First-principles data

compound  symmetry  case  theory  remark  calculated VBM–CBM gap [eV]  experiment
TiO2 (titanium dioxide)  Pnma, #62  -  GFN1-xTB (tight binding)  doubtful: it relaxed to a cell whose proportions differ from the given one's by over 8%  2.13  TiO2 (phase not stated): band gap = 3.0 eV (bulk)
cubic perovskite barium zirconate  -  uniaxial ε_[001] = +2.25%, ε_⊥ = 0  GW (G0W0 from PBEsol)  -  4.61  unstrained BaZrO3 (Pm-3m): band gap = 5.1 eV (powder, UV-vis diffuse reflectance)
LaYAl2O6  R32, #155  -  revPBE  -  4.61  -
GaAlSb2  R3m, #160  +0.5% (0001) biaxial strain  PBE+D3  -  0.17  -
Bi2Te2S  -  nanosheet, under an in-plane biaxial strain of +4%  PBE0@PBE  -  1.62  -
TiNb2N3  I4/mmm, #139  same cell size and shape as HfNb2N3  rev-vdW-DF2  -  0.00  -
rutile chromium dioxide  P4_2/mnm, #136  starting from the rutile prototype  PW91  -  0.00  -
Sn3Pb5Se7Te  Pm, #6  -  PBE0@PBE  -  0.68  -
Hg4GeS6  Cc, #9  +0.75% (001) biaxial strain  HSE06@PBE  -  1.10  -
Al2PSb  P-4m2, #115  uniaxial ε_[100] = +2.4%, ε_⊥ = 0  rev-vdW-DF2  -  0.52  -
KInS2  R-3m  -  HSE06@PBE  -  2.94  -
FeAl (iron monoaluminide)  Pm-3m, #221  -1% (001) biaxial strain  PBE  -  0.00  unstrained FeAl (Pm-3m): band gap = 0 eV (metallic, no gap)
Ca2TiSiO6  P4/mmm  -2.25% uniaxial strain along [001], other dimensions held  PBE  -  2.21  -
hcp lutetium  -  -1.5% axial strain in the [0001] direction  PBE  -  0.00  unstrained Lu (P63/mmc): band gap = 0 eV (a metal, no gap)
SnGe10Si  Pm, #6  sheared by +0.75% between the [001] and [010] axes  LDA  -  0.00  -
Si  I-43m  -  HSE06@PBE  -  1.87  Si (diamond, Fd-3m): band gap = 1.14 eV
Zn2CdGa2GeO8  Cm  -0.5% uniaxial strain along [010]  HSE06@PBE  -  2.23  -
Zn2SSe  R3m, #160  -  PBEsol  -  1.14  -
Nb2C  P-3m1  at 12 GPa  PBE  -  0.00  NbC0.5 (alloy, orthorhombic) at ambient pressure: band gap = 0 eV (a metal, no gap)
LuScTe2  R-3m, #166  -  PBE  -  0.00  -
Mg4Se3Te  P3m1, #156  -  HSE06  -  2.58  -
InGaAlP3  P3m1, #156  -  PBE0  -  2.36  -
W2Mo2STe7  -  nanosheet  rev-vdW-DF2  -  0.00  -
Ti2N  P-3m1  on the lattice of Ti2O  MS2  -  0.00  -